rhombohedral HfSe2 (hafnium(IV) selenide) [R-3m] by r²SCAN+rVV10 shifted to the HSE06 gap -> n∞ 3.00, optical dielectric constant 8.99, index of refraction at 589 nm 3.75, Δn(λ → ∞) 0.533, birefringence Δn at 589 nm 1.113, direct optical absorption onset E_onset at 1 μm⁻¹ 2.23 eV; vs experiment: HfSe2 (P-3m1): refractive index 2.84 (at 589 nm, only one index listed), electronic permittivity 7.25 (in the basal plane, FTIR micro-reflectance)
triclinic Mo10Ag6O33 [P-1] by r²SCAN shifted to the HSE06 gap -> n∞ 2.30, optical dielectric constant 5.31, index of refraction at 589 nm 2.41, Δn(λ → ∞) 0.145, birefringence Δn at 589 nm 0.168, constringence 15
rhombohedral RhYBa3O6 [R-3c] by r²SCAN shifted to the HSE06 gap -> n∞ 2.10, optical dielectric constant 4.40, index of refraction at 589 nm 2.15, Δn(λ → ∞) 0.099, birefringence Δn at 589 nm 0.114, constringence 26
C5H5N3O [P21/c] by r²SCAN+rVV10 shifted to the HSE06 gap -> n∞ 1.75, optical dielectric constant 3.08, index of refraction at 589 nm 1.79, Δn(λ → ∞) 0.311, birefringence Δn at 589 nm 0.337, constringence 29
KVBrCl6 [C2] by r²SCAN+rVV10 shifted to the HSE06 gap -> n∞ 1.93, optical dielectric constant 3.72, index of refraction at 589 nm 2.04, Δn(λ → ∞) 0.440, birefringence Δn at 589 nm 0.510, direct optical absorption onset E_onset at 1 μm⁻¹ 2.38 eV
tetragonal CsLuB4H16 [I4_1/a] by r²SCAN shifted to the HSE06 gap -> n∞ 1.57, optical dielectric constant 2.46, index of refraction at 589 nm 1.59, Δn(λ → ∞) 0.005, birefringence Δn at 589 nm 0.006, constringence 47
monoclinic N2H8CrO4 [C2/m] by r²SCAN+rVV10 shifted to the HSE06 gap -> n∞ 1.83, optical dielectric constant 3.34, index of refraction at 589 nm 1.88, Δn(λ → ∞) 0.020, birefringence Δn at 589 nm 0.021, constringence 21; vs experiment: refractive index 1.716 (at 589 nm, least principal value)
LiSr2TaN3F [Pbca] by r²SCAN shifted to the HSE06 gap -> n∞ 2.14, optical dielectric constant 4.59, index of refraction at 589 nm 2.22, Δn(λ → ∞) 0.041, birefringence Δn at 589 nm 0.043, constringence 21